[r2SCAN+SOC] TiVRuC in P-3m1: density of states N(E) averaged over approximately EF ± 0.2 eV = 0.660 states/eV per atom
[SevenNet-0 (machine-learned potential)] Cu2AgAu in P2/m, on the lattice of Pd2AgAu (remark: without LO-TO splitting): highest-frequency Γ mode without LO–TO splitting = 155 1/cm
[optB88-vdW] HfTaGe in I4/mmm: density of states N(E) averaged over approximately EF ± 0.4 eV = 0.479 states/eV per atom
[LDA] Ba2SrSO6 in Fm-3m, external pressure of 3 GPa: calculated minimum direct band gap = 3.894 eV
[rVV10] Y3ScS6 in Cm: compression modulus = 39 GPa
[PET-OMat-S (machine-learned potential)] Ir2RhAl3 in Cmmm: enthalpy of formation = -1.00 eV/atom
[B3PW91] Ag3Co3Se5S in Cm (remark: doubtful: it includes the strain energy of another functional's geometry): enthalpy of mixing ΔH_mix from the R-3m end members AgCoS2 and AgCoSe2 = 6.353 meV/atom
[RS-DDH] ZnCd2Se3 in P3m1, uniaxially strained by -2% along [0001]: calculated band gap Eg = 1.70 eV; vs experimental value: unstrained ZnCd2Se3 (alloy, P63mc): band gap 1.99 eV (295 K, photoluminescence)
[DD-r2SCANH] 4H-ZnS in P63mc: calculated band gap Eg = 3.77 eV; vs experimental value: band gap 3.85 eV (4H)
[rev-vdW-DF2] LaScSbTe in R3m: enthalpy of formation = -1.27 eV/atom
[r2SCAN] YSc3S8 in P1: mh* (harmonic average over directions) = 0.877 mₑ, maximum zone-centre phonon frequency ω_max of the modelled cell = 525.7 1/cm, enthalpy of mixing ΔH_mix from the C2/m end members YS2 and ScS2 = 11.36 meV/atom
[r2SCAN] zinc gallium selenide in P-42m (remark: without LO-TO splitting): highest-frequency Γ mode without LO–TO splitting = 271 1/cm; vs experimental value: ZnGa2Se4 (alloy, I-42m): highest zone-centre phonon 260.4 cm⁻¹ (room-temperature Raman)
[r2SCAN+rVV10] ordered In0.25Ga0.75P0.25Sb0.75 in P3m1, uniaxially strained by +2% along [0001]: energy difference ΔE with respect to the unstrained lattice = 4.048 meV/atom, σ (uniaxial, tension positive) = 2.320 GPa
[LDA (VWN)] hexagonal vanadium diboride: density of states N(E) averaged over approximately EF ± 0.2 eV = 0.410 states/eV per atom, Fermi-surface average of vF = 4.871 10⁵ m/s
[r2SCAN] HfScCu in I4mm (remark: doubtful): electrical resistivity at 300 K = 147.2 micro-ohm cm
[HSEsol] V6SiAs in Pm-3: density of states N(E) averaged over approximately EF ± 0.2 eV = 0.742 states/eV per atom